Computed values

## In2Te5 [C2/m, no. 12], +2.25% strain along [010], no Poisson relaxation
DFT-LDA results
energy relative to the unstrained cell: 3.315 meV/atom
uniaxial stress, positive in tension: 1.439 GPa

## Bi2Ni [C2/m, no. 12], uniaxial [001] strain of +1.6%
DFT (PBEsol) results
volume: 23.1 Å³ per atom

## AlTi3Zr2 [R-3m, no. 166]
SevenNet-0 (machine-learned potential) results
remark: without LO-TO splitting
top optical phonon: 305 cm⁻¹

## Sc2AsO2 [I4/mmm]
SevenNet-l3i5 (machine-learned potential) results
energy of formation: -2.55 eV per atom

## wolframite-type MgO4W [P2/c, no. 13]
HSEsol results
calculated band gap: 4.79 eV
measured: band gap 4.06 eV (wolframite, direct, optical absorption)

## CdHgS5Zn3 [R3m, no. 160]
SG4 results
hole mass (harmonic mean over directions): 0.391 m_e

## Ge2W [I4/mmm, no. 139], (001) plane strained biaxially by +2%, remaining dimensions unchanged
r2SCAN meta-GGA results
remark: without LO-TO splitting
top optical phonon: 265 cm⁻¹

## SnGeC4 [P3m1]
PET-OMAD-S (machine-learned potential) results
volume: 10.8 Å³ per atom

## As4CdGeSiZn [I-4, no. 82]
HSE06 hybrid DFT results
volume: 23.4 Å³ per atom

## ordered MgSe0.4Te0.6 [I-4m2, no. 119], uniaxial [001] strain of +1.6%
r2SCAN meta-GGA results
mean transverse strain: -0.626 %

## KS2Y [P-3m1, no. 164], lattice parameters set to KBiS2 values
r2SCAN meta-GGA results
mean distance to the nearest neighbour: 2.922 Å
mean distance from the Y site to its 6 nearest neighbours: 2.797 Å

## Ag2Sb [C2/c, no. 15]
DFT (PBEsol) results
resistivity at 300 K: 43.4 μΩ cm

## CHf3N3Zr [Amm2, no. 38]
DFT (PBEsol) results
density of states within about 0.2 eV of the Fermi level: 0.261 states/eV per atom
shear modulus (Hill average): 177.5 GPa
Young's modulus (Hill average): 437.0 GPa
Poisson's ratio (Hill average): 0.231
longitudinal speed of sound in a polycrystal: 6.490 km/s
transverse speed of sound in a polycrystal: 3.838 km/s

## Al2AsIn2PSb2 [Fmm2, no. 42]
PET-OMat-S (machine-learned potential) results
remark: without LO-TO splitting
top optical phonon: 349 cm⁻¹

## ScIrCu6 [Fm-3m]
r2SCAN+SOC results
calculated band gap: 0.00 eV

## TiZn2Ga [P4/mmm]
DFT (PBEsol) results
elastic constant C13: 72.78 GPa
elastic constant C33: 200.1 GPa
elastic constant C44: 85.21 GPa
Drude plasma energy (mean over directions): 4.636 eV
Drude plasma energy (in the basal plane): 4.827 eV
Drude plasma energy (along c): 4.229 eV

## CaFe2SiP [I4mm]
DFT (PBEsol) results
volume: 14.2 Å³ per atom

## H6LuRh [R-3m, no. 166]
HSE06 hybrid DFT results
mean electron mass: 0.48 electron masses

## Ge2Pb [Imm2, no. 44]
DFT (PBEsol) results
remark: without LO-TO splitting
top optical phonon: 244 cm⁻¹

## As2Li6O6SSe [R3, no. 146]
r2SCAN meta-GGA results
hole mass (harmonic mean over directions): 1.905 m_e

## Ga2BNP2 [Cm]
HSE06 hybrid DFT results
calculated band gap: 1.00 eV

## CdMgS4Zn2 [Cm, no. 8]
HSE06 hybrid DFT results
calculated band gap: 3.07 eV

## hcp Co [P6_3/mmc, no. 194]
PBEsol+SOC results
net moment: 1.58 μB per atom
measured: saturation moment per atom 1.72 μB (bulk)

## AgAlSnSe4 [I-4]
HSE06 hybrid DFT results
calculated smallest direct gap: 2.115 eV

## AgAsIn2S2 [I-4m2, no. 119]
r2SCAN meta-GGA results
energy of formation: -0.50 eV per atom

## hexagonal CdS, uniaxial [1-100] strain of +1%
SCAN0 results
calculated band gap: 3.00 eV
measured: unstrained CdS (P63mc): band gap 2.58 eV (at 1.3 K)

## AsBi3Se6 [R3m, no. 160], +1% biaxial strain parallel to (0001)
DFT-LDA results
energy relative to the unstrained cell: 1.560 meV/atom
mean in-plane stress, positive in tension: 0.960 GPa

## BaTl2S2Se2 [Cccm]
HSE06 hybrid DFT results
calculated band gap: 2.07 eV

## La4Zn4Ge2InSn [Imm2]
MACE-MPA-0 (machine-learned potential) results
remark: doubtful: the cell and its end members may not have kept one structure
energy of mixing from La2Zn2GeSn and La2Zn2GeIn in the P-6m2 structure: -5.033 meV/atom

## Sr4AsSbBr2 [P2/m]
r2SCAN meta-GGA results
mean distance from the Sr site to its 6 nearest neighbours: 3.283 Å

## CeFeGe3 [I4mm, no. 107], uniaxial [001] strain of -2%
HSE06 hybrid DFT results
density of states within about 0.2 eV of the Fermi level: 0.338 states/eV per atom
energy relative to the unstrained cell: 3.527 meV/atom
uniaxial stress, positive in tension: -3.252 GPa

## BaMg2N2 [P-3m1, no. 164]
HISS+SOC results
calculated smallest direct gap: 2.733 eV